crystal & space group & functional & result & measured \\
\hline
Nd₂OsO₅ & I4/m & r2SCAN & electron mass (in the ab plane) 24 m_e; electron mass (along c) 0.32 m_e & - \\
Zn₃Si₄O₁₀(OH)₂ & P1̄ & r²SCAN+rVV10 & hole density of states mass 12 m_e; effective density of valence states at 300 K 1e+21 per cm³; distance to the next valence band 0.00 eV & - \\
CaZrO₃ & Cmcm & r2SCAN & distance to the next valence band 0.18 eV & - \\
Hf₆FeSn₂ & P6̄2m & r2SCAN & field gradient Vzz (Fe) 7.73 ×10²¹ V/m²; field gradient's asymmetry (Fe) 0.00; field gradient Vzz (Sn) 16.1 ×10²¹ V/m²; field gradient's asymmetry (Sn) 0.00 & - \\
CaLa2ZrO6 & R3 & r²SCAN shifted to the HSE06 gap & onset of direct absorption at 1 per μm 6.14 eV; theoretical onset above band gap 0.17 eV; onset of direct absorption at 10 per μm 6.34 eV; direct absorption at 589 nm 0.00 per μm; efficiency of an ideal solar cell 0.5 μm thick by direct absorption 0.0 % & - \\
C₄₁H₃₅FeNP₂ & P1 & r²SCAN+rVV10 shifted to the HSE06 gap & refractive index at 589 nm (at 55° from c) 1.84; refractive index at 589 nm (at 33° from b) 1.87; refractive index at 589 nm (nearly perpendicular to the bc plane) 2.03 & - \\
KBaPS₄ & Pnma & r²SCAN+rVV10 & elastic constant (C44) 15.1 GPa; elastic constant (C55) 11.4 GPa; elastic constant (C66) 6.6 GPa & - \\
Rb2PtAs2 & Cmcm & r²SCAN+rVV10 & hole mass (along c) 0.23 m_e & - \\
Rb₃KHg₂F₉ & P3̄m1 & r2SCAN & electrons per atom (filled shells, Rb 4p) 6.0; band centre from the Fermi level (filled shells, Rb 4p) -9.02 eV; electrons per atom (filled shells, K 3p) 6.0; band centre from the Fermi level (filled shells, K 3p) -10.35 eV; electrons per atom (filled shells, Hg 5d) 9.7; band centre from the Fermi level (filled shells, Hg 5d) -4.84 eV & - \\
NaCl5 & Cm & r²SCAN+rVV10 & mean Bader basin volume (Na) 9.3 Å³; mean Bader basin volume (Cl) 29.4 Å³ & - \\
BaAgNpO5 & C2/c & r²SCAN shifted to the HSE06 gap & refractive index at 589 nm (at 19° from a) 2.21; refractive index at 589 nm (at 45° from c) 2.32; refractive index at 589 nm (along b) 2.36 & - \\
BiSnSbO₆ & P312 & HSE06 & theoretical band gap 3.45 eV & BiSnSbO6 (cubic pyrochlore, Fd-3m): band gap = 2.83 eV (powder, UV-vis diffuse reflectance) \\
Mg₅Ga₃ & Cmmm & r2SCAN & wavelength (dip in reflectance) 640 nm; reflectance (dip in reflectance) 77 % & - \\
Fe2GaCl8 & Cm & r²SCAN+U+rVV10 & mean electron effective mass 11.00 m_e & - \\
YCo4In & F-43m & r2SCAN & magnetisation 0.85 T; spin polarisation at Fermi level -54 % & - \\
PdPtIn₂ & P4/mmm & r2SCAN & electrons per atom (filled shells, In 5p) 2.1; band centre from the Fermi level (filled shells, In 5p) -4.30 eV & - \\